{"formula": "Ga2B2N3P", "sg": "R3m", "xc": "PET-OMAD-S (machine-learned potential)", "bulk modulus [GPa]": 195}
{"formula": "XeF4", "sg": "I4/m", "case": "shear strain of +3% between the [001] and [110] directions", "xc": "DD-r2SCANH", "theoretical band gap [eV]": 7.9}
{"formula": "Ti2TaMoNi2", "sg": "P4mm", "xc": "DFT-PBEsol", "density of states within about 0.2 eV of the Fermi level [states/eV per atom]": 0.959, "shear modulus (Hill average) [GPa]": 34.73, "Young's modulus (Hill average) [GPa]": 98.01, "elastic constant C11 [GPa]": 237.2, "elastic constant C12 [GPa]": 163.2, "elastic constant C13 [GPa]": 136.1}
{"formula": "Sr2Au3ZnGa4", "sg": "P-4m2", "xc": "DFT (r2SCAN)", "theoretical band gap [eV]": 0.0}
{"formula": "C12H11Cl3CoN6", "sg": "P-1", "case": "P = 2 GPa", "xc": "r2SCAN+D3(BJ)", "volume [Å³ per atom]": 10, "lab value": "C12H11Cl3CoN6 (P-1) at ambient pressure: volume = 11.87 Å³/atom (100 K, diffraction)"}
{"formula": "FePO4", "sg": "I4_1/a", "case": "P = 6 GPa", "xc": "DFT (r2SCAN)", "density [g/cm³]": 4.683, "mean distance to the nearest neighbour [Å]": 1.626, "mean distance from the P site to its 8 nearest neighbours [Å]": 2.116, "lab value": "FePO4 (α, P3121) at ambient pressure: density = 3.05 g/cm³ (298 K, average of five determinations, crystal structure)"}
{"formula": "YHCl2", "sg": "P6_3/mmc", "case": "uniaxial [1-100] strain of +0.5%", "xc": "PET-MAD-S 1.6+D3(BJ) (machine-learned potential)", "energy relative to the unstrained cell [meV/atom]": 0.186, "uniaxial stress, positive in tension [GPa]": 0.589}
{"formula": "BaGe3O4", "sg": "P-62c", "case": "(10-10) in-plane biaxial strain of +2.4%, no out-of-plane cell relaxation", "xc": "hybrid DFT (HSE06)", "theoretical band gap [eV]": 3.2}
{"formula": "TaCuSi", "sg": "P6_3/mmc", "case": "lattice fixed to that of HfCuSi", "xc": "hybrid DFT (HSE06)", "bulk modulus [GPa]": 132}
{"formula": "wolframite-type MgWO4", "sg": "P2/c", "case": "+0.75% uniaxial strain along [100]", "xc": "DFT-PBEsol", "static dielectric constant": 14, "lab value": "unstrained MgWO4 (P2/c): static permittivity = 18 (298 K, component eps11, 5-500 kHz)"}
{"formula": "tetragonal CHN", "xc": "SevenNet-0+D3(BJ) (machine-learned potential)", "remark": "without LO-TO splitting", "highest zone-center phonon [cm⁻¹]": 3274}
{"formula": "MoCoPt2", "sg": "P4/mmm", "xc": "DFT-PBEsol", "formation energy [eV per atom]": -0.1}
{"formula": "MnSn2TaO8", "sg": "Imm2", "xc": "hybrid DFT (HSE06)", "largest spin moment on one atom [μB]": 3.577}
{"formula": "TaTiWMo5", "sg": "I4mm", "xc": "hybrid DFT (HSE06)", "theoretical band gap [eV]": 0.0}
{"formula": "Sn6S2PoTe3", "sg": "C2/m", "xc": "DFT-PBEsol", "formation energy [eV per atom]": -0.3}
{"formula": "Sr2TiCrO6", "sg": "P1", "xc": "DFT (r2SCAN)", "magnetic moment [μB per atom]": 0.2}
{"formula": "CdCN2", "sg": "P6_3/mmc", "xc": "PET-OMat-S (machine-learned potential)", "elastic constant C44 [GPa]": 16.30, "Poisson's ratio (Hill average)": 0.361, "longitudinal speed of sound in a polycrystal [km/s]": 5.140, "transverse speed of sound in a polycrystal [km/s]": 2.396, "elastic Debye temperature [K]": 335.5}
{"formula": "GaBN2", "sg": "P-4m2", "case": "uniaxial [110] strain of +1%", "xc": "vdW-DF2", "remark": "doubtful: the result may have an error that comes from the set-up or the analysis", "hole mass (harmonic mean over directions) [m_e]": 0.613}
{"formula": "Au4GeSb3", "sg": "Pm-3m", "xc": "hybrid DFT (HSE06)", "formation energy [eV per atom]": 0.1}
{"formula": "Ni3Pb", "sg": "Pm-3m", "xc": "DFT-PBEsol", "formation energy [eV per atom]": 0.1}
{"formula": "ScAl5B2N8", "sg": "P3m1", "xc": "WC", "remark": "doubtful: it includes the strain energy of another functional's geometry", "formation energy [eV per atom]": -1.4}
{"formula": "PbHg2S3", "sg": "Cc", "xc": "r2SCAN0", "theoretical smallest direct gap [eV]": 2.977, "median energy of the optical transitions [eV]": 5.977}
{"formula": "Ru6PtNi2", "sg": "P-3m1", "case": "P = 6 GPa", "xc": "TASK", "density of states within about 0.2 eV of the Fermi level [states/eV per atom]": 1.149}
{"formula": "La3In3Si", "sg": "Imm2", "xc": "DFT (r2SCAN)", "volume [Å³ per atom]": 30}
{"formula": "AuCrTe2", "sg": "Cm", "case": "lattice fixed to that of AgCrTe2", "xc": "DFT (r2SCAN)", "magnetic moment [μB per atom]": 0.0}
{"formula": "Au2Sn3Pb", "sg": "P4_2/mcm", "xc": "PET-OMat-S (machine-learned potential)", "transverse speed of sound in a polycrystal [km/s]": 0.650, "elastic Debye temperature [K]": 73.64}
{"formula": "Au6CdBi", "sg": "Pmm2", "xc": "MS0", "density of states within about 0.2 eV of the Fermi level [states/eV per atom]": 0.231}
{"formula": "C8H10N2O3", "sg": "Cc", "xc": "r2SCAN+D3(BJ)", "volume [Å³ per atom]": 9, "lab value": "volume = 10.17 Å³/atom (223 K, diffraction)"}
{"formula": "Sn2Pb3Si3", "sg": "Amm2", "xc": "WC", "remark": "doubtful: it includes the strain energy of another functional's geometry", "formation energy [eV per atom]": 0.3}
{"formula": "CdSn2As2", "sg": "R-3m", "xc": "DFT (r2SCAN)", "density of states within about 0.2 eV of the Fermi level [states/eV per atom]": 0.270}
{"formula": "YTaO4", "sg": "P-4m2", "case": "P = 10 GPa", "xc": "DFT-PBEsol", "lowest optical phonon at the zone centre (negative if imaginary) [cm⁻¹]": -127.4}
{"formula": "Ta2Se5", "sg": "Pmmn", "case": "-3% biaxial strain in the (001) plane, other dimensions held", "xc": "rVV10", "theoretical smallest direct gap [eV]": 0.527}